DFT results

With PBE0, we obtain for a 2D sheet of tolbachite (copper(II) chloride) (2 layers thick) a computed energy band gap of 3.20 eV.

With r2SCAN+rVV10, we obtain for a (10-10) film of ZrN (about 8 Å thick, with Hf for the outermost Zr) a computed energy band gap of 0.00 eV.

As measured, ZnSe0.5Te0.5 (alloy, F-43m) has a band gap of 2.3 eV. With DFT-PBE, we obtain for Zn2TeSe (P-4m2) a computed energy band gap of 0.85 eV.

In the lab, bulk SiO2 (quartz, P3121) shows a band gap of 9.0 eV (approximate). With DFT-r2SCAN, we obtain for alpha-quartz silica (0001) (film thickness 16.3 Å) a computed energy band gap of 4.55 eV.

With PBE+D3(BJ), we obtain for a 2D sheet of BiSbTe₃ (R3m, No. 160) (number of layers: 1) a computed energy band gap of 0.82 eV.

In experiments on bulk CdTe (sphalerite, F-43m), the band gap is 1.5 eV (at Γ). Calculations on the (110) surface of zinc-blende CdTe (F-43m) (13.6 Å film) with HSE06@PBE yield a computed energy band gap of 2.02 eV.

As measured, GaSe (R3m) has a band gap of 2.3 eV (film, doped, 3 layers, 77 K, Scanning tunnelling spectroscopy). With PBE0@PBE, we obtain for a 2D sheet of gamma-gallium selenide (2 layers thick) a computed energy band gap of 2.86 eV.

As measured, bulk AgCl (Fm-3m) has a band gap of 3.28 eV. With DFT (LDA), we obtain for rock-salt silver chloride (001) (film thickness 8.4 Å) a computed energy band gap of 0.80 eV.

With DFT-PBEsol, we obtain for B2 HfRu (110) (Pm-3m, No. 221) (film thickness 11.3 Å) a computed energy band gap of 0.00 eV.

Calculations on the (100) surface of Sc4InN5 (C2/m) (18.4 Å film) with HSEsol yield a computed energy band gap of 0.49 eV.

With GLLB-SC, we obtain for InGaAlAs₃ (P3m1, No. 156) a computed energy band gap of 0.68 eV.

In the lab, bulk YN (Fm-3m) shows a band gap of 1.5 eV. With BLYP, we obtain for the (001) surface of rock-salt YN (Fm-3m) (14.6 Å film) a computed energy band gap of 0.27 eV.

Calculations on CdZnSeTe (11-20) (R3m, No. 160) (film thickness 4.4 Å) with WC yield a computed energy band gap of 2.33 eV.

Calculations on cubic rubidium sulfide (111) (film thickness 13.6 Å) with HSE06@PBE yield a computed energy band gap of 2.65 eV.

Calculations on AlV (11-20) (P-6m2, No. 187) (film thickness 6.8 Å) with DFT-PBEsol yield a computed energy band gap of 0.00 eV.

With HSE06@PBE, we obtain for Ge₂SiP₃ (Cm, No. 8) a computed energy band gap of 0.71 eV.

With PW91, we obtain for W₃GeSi₅ (010) (Fmm2, No. 42) (film thickness 20.7 Å) a computed energy band gap of 0.00 eV.

Calculations on SnGe₂Te₃ (010) (Cm, No. 8) (film thickness 8.5 Å) with HSE06@PBE yield a computed energy band gap of 0.93 eV.

Calculations on the (11-20) surface of VSe (P63/mmc) (5.5 Å film) with HSE03 (remark: not the ground state) yield a computed energy band gap of 0.00 eV.

Measurements on bulk CdF2 (Fm-3m) find a band gap of 8.0 eV (approximate). Calculations on fluorite cadmium fluoride (110) (film thickness 7.5 Å) with optB86b-vdW yield a computed energy band gap of 3.07 eV.

Experiment gives bulk AgGaS2 (I-42d) a band gap of 2.73 eV. With DFT (LDA), we obtain for chalcopyrite silver gallium sulfide (110) (film thickness 8.2 Å) a computed energy band gap of 1.46 eV.

Calculations on Cd8TeSe6S (F-43m) with GLLB-SC yield a computed energy band gap of 1.12 eV.

Experiment gives SnS2 (P-3m1) a band gap of 2.27 eV (monolayer). With optB88-vdW, we obtain for a 2D sheet of berndtite (tin disulfide) (P-3m1, No. 164) (number of layers: 1) a computed energy band gap of 1.50 eV.

Experimentally, InSe (R3m) has a band gap of 1.62 eV (nanostructure, 4 layers, 300 K, Photoluminescence). Calculations on a sheet of gamma-InSe (R3m) (2 layers) with r2SCAN+D3(BJ) yield a computed energy band gap of 1.43 eV.